Simulation summary

With r2SCAN+D3(BJ), we obtain for Ge on the S site (Ge(S)) in 2H-GaS (site fraction 1/16) a substitution energy of 3.6 eV.

Calculations on Cr substituting for Ta (6-fold site) in TaN in P-62m (16.7% Cr) with TPSS yield a DOS within ~0.4 eV of E_F of 0.325 states/eV per atom, a spin polarisation near the Fermi level of 58.39 %, a net magnetic moment of the simulation cell (spin only) of 1.258 μ_B and a largest atomic spin magnetic moment of 1.553 μ_B.

With HSE06, we obtain for the (11-20) surface of Nb4B2SnGe in P-6m2 (8.2 Å film) a DOS within ~0.2 eV of E_F of 0.328 states/eV per atom.

Calculations on the (11-20) face of Mo3MnAl2C2 in P3m1 (slab thickness = 7.4 Å) with PBEsol yield a DOS within ~0.2 eV of E_F of 0.667 states/eV per atom, a spin polarisation near the Fermi level of -11.55 % and a largest atomic spin magnetic moment of 2.377 μ_B.

With r2SCAN, we obtain for ZrTiAs2Te2 in Imm2 a DOS within ~0.4 eV of E_F of 0.215 states/eV per atom.

With r2SCAN, we obtain for a neutral Ga-on-Al antisite defect (Ga(Al)) (site 3 of 3) in Ga3Al3AsSb5 in P3m1 (36-atom supercell, referenced to the pure elements) a formation enthalpy of 0.3 eV.

With r2SCAN0, we obtain for CdZn2Te3 in C2221 a calculated largest spacing between adjacent energy levels near the Fermi level of 2.917 eV and a calculated HOMO-LUMO gap of 2.917 eV.

Calculations on the (001) face of Sr5O4 in I4/m (slab thickness = 10.4 Å) with SevenNet-0 (machine-learned potential) yield a surface formation energy of 0.1 J m-2.

Calculations on a sheet of PbZnSe2 in P63mc (3 layers) with rev-vdW-DF2 (remark: doubtful: the k-mesh, or the interpolation on it, may be too coarse) yield a WF of 3.0 eV.

With HSE06, we obtain for Sb on the Te site (Sb(Te)) (site 2 of 2) in Cd2Hg2SeTe3 in Amm2 (site fraction 1/12) (remark: doubtful: a missing or small moment may come from starting with too little spin, or none) a calculated largest spacing between adjacent energy levels near the Fermi level of 0.282 eV and a calculated HOMO-LUMO gap of 0.000 eV.

Calculations on Cd substituting for Ge in orthorhombic MgGeN2 in Pna21 (1 in 8) with PBEsol yield a calculated largest spacing between adjacent energy levels near the Fermi level of 2.110 eV and a calculated HOMO-LUMO gap of 0.027 eV. As measured, MgGeN2 (Pna21) has a band gap of 4.28 eV (film, optical transmittance).

With LDA, we obtain for the (001) face of CoPt in P4/nmm (slab thickness = 7.2 Å) (remark: doubtful) a net magnetic moment μ of 1.0 Bohr magnetons per atom.

Calculations on Zn on the Ni site (Zn(Ni)) (next to 9 Ni and 3 Sn) in Ni5Sn in R32 (site fraction 1/20) with PBEsol yield a net magnetic moment of the simulation cell (spin only) of 0.001 μ_B and a largest atomic spin magnetic moment of 0.000 μ_B.

With r2SCAN, we obtain for RhAgAuZn3 in I4/mmm a calculated E_g of 0.0 eV.

With r2SCAN, we obtain for the (101) face of Ca5Pd4Ag in P4/mmm (slab thickness = 13.7 Å) a WF of 3.4 eV.

Calculations on C15 LaRh2 with optPBE-vdW (remark: doubtful: the average over energy may be far from the value at the Fermi level itself, and can even change the other way) yield a DOS within ~0.4 eV of E_F of 0.726 states/eV per atom.

With HSE06, we obtain for K2CaSn2S4 in C2/m an average volume per atom of 32 Å^3/atom.

With optB88-vdW, we obtain for the (110) face of Ti3Mo2Al in P4/mmm (slab thickness = 9.1 Å) a DOS within ~0.2 eV of E_F of 1.164 states/eV per atom.

With r2SCAN+rVV10, we obtain for Sn on the Ti site (Sn(Ti)) in lithium niobate-type MgTiO3 (site fraction 1/8) a calculated largest spacing between adjacent energy levels near the Fermi level of 3.907 eV and a calculated HOMO-LUMO gap of 3.907 eV. When undoped MgTiO3 (R-3) is measured, the band gap is 3.7 eV (298 K).

Calculations on P on the vanadium site (P(V)) in tetragonal rutile VO2 (site fraction 1/8) with r2SCAN yield a DOS within ~0.4 eV of E_F of 0.363 states/eV per atom, a spin polarisation near the Fermi level of 99.88 %, a net magnetic moment of the simulation cell (spin only) of 8 μ_B and a largest atomic spin magnetic moment of 1.075 μ_B.

Calculations on a neutral vacant Te site (Va(Te)) in Ba4BiTeO in Cmcm (28-atom supercell) with r2SCAN yield a DOS within ~0.4 eV of E_F of 0.697 states/eV per atom.

Calculations on Nb on the Hf site (Nb(Hf)) (13-fold site) in Hf4RhZn in P4/mmm (site fraction 1/16) with OFR2 (remark: doubtful: it includes the strain energy of another functional's geometry) yield a substitution energy of 0.6 eV.

With HSE03, we obtain for the (10-10) surface of MgScPt in P-62m (12.3 Å film) a calculated E_g of 0.0 eV.

With HSE03, we obtain for a neutral vacant Na site (Va(Na)) in Na2RuF6 in P-31m (27-atom supercell) a net magnetic moment of the simulation cell (spin only) of 7 μ_B and a largest atomic spin magnetic moment of 1.546 μ_B.

Calculations on a neutral Se vacancy (next to 1 Cd and 3 Zn) in Cd3Zn4Se7 in R3 (28-atom cell, from the pure elements) with LDA (remark: doubtful: it includes the strain energy of another functional's geometry) yield a formation enthalpy of 3.5 eV.

With WC, we obtain for NiCu2Al2 in Cm a DOS within ~0.2 eV of E_F of 0.276 states/eV per atom.

With SOGGA, we obtain for SrLaY2Co in P4/mmm a DOS within ~0.4 eV of E_F of 1.225 states/eV per atom.

Calculations on a sheet of AgC4N3 in Ima2 (2 layers) with HSE06+D3(BJ) yield a calculated E_g of 4.4 eV.

With HSE06+D3(BJ), we obtain for Ta4Se7S in Cm a ΔE_f of -0.9 eV atom⁻¹.

With r2SCAN, we obtain for Pd on the Mo site (Pd(Mo)) in scheelite-type CaMoO4 (site fraction 1/4) a lattice constant a of 5.225 angstrom, a c lattice constant of 11.45 angstrom, a mean dopant–neighbour distance over the 4 closest atoms of 1.827 angstrom and a ΔV/V (per-atom volumes) of 0.056 %.

With HSE06, we obtain for the (010) face of InAl2AsSb2 in Imm2 (slab thickness = 12.9 Å) an ionization potential of 5.3 eV.

With PBEsol, we obtain for Ca4Se3 in R-3m a DOS within ~0.2 eV of E_F of 0.222 states/eV per atom.